Computed values

compound	symmetry	case	measured	method	remark	result
AsB$_2$P	P$\bar{4}$m2	-	-	DFT (LDA)	-	atomic volume 12 A^3/atom
Sc4In2GaN7	I4mm	-	-	DFT-r2SCAN	-	atomic volume 12 A^3/atom
BrCl$_3$GaNa	Cm	uniaxially strained by -3.6% along [010]	-	evGW0@r²SCAN	-	computed min. direct gap 7.349 eV
Pb2ErNbO6	Fm-3m	-	-	MACE-MPA-0 (machine-learned potential)	-	lowest Γ-point phonon frequency excluding acoustic modes (imaginary reported as negative) -185.9 cm^-1
O$_6$V$_3$Zr	R$\bar{3}$	-	-	DFT-HSE06	doubtful: the run may have ended in a false, metastable or unconverged electronic or spin state	computed bandgap energy 2.3 eV
CrN$_5$Nb$_3$Zr	R3m	-	-	MACE-MPA-0 (machine-learned potential)	-	elastic stiffness coefficient c$_{44}$ 146.5 GPa; polycrystalline Poisson's ratio ν (Hill average) 0.354; speed of sound (longitudinal, polycrystalline) 7.259 km/s; transverse wave speed c$_T$ in a polycrystalline solid 3.455 km/s; Debye temperature (elastic) 524.4 K
2H-tungsten diselenide	-	-	volume 20.26 Å³/atom (diffraction)	DFT (LDA)	-	atomic volume 19 A^3/atom
NiO$_3$V	R$\bar{3}$	-	-	DFT-r2SCAN	-	electronic density of states near the Fermi level (within about 0.2 eV) 0.506 states/eV per atom; spin polarisation of the electronic states near the Fermi level 100 %; largest single-site spin moment (m$_{max}$) 1.602 Bohr magnetons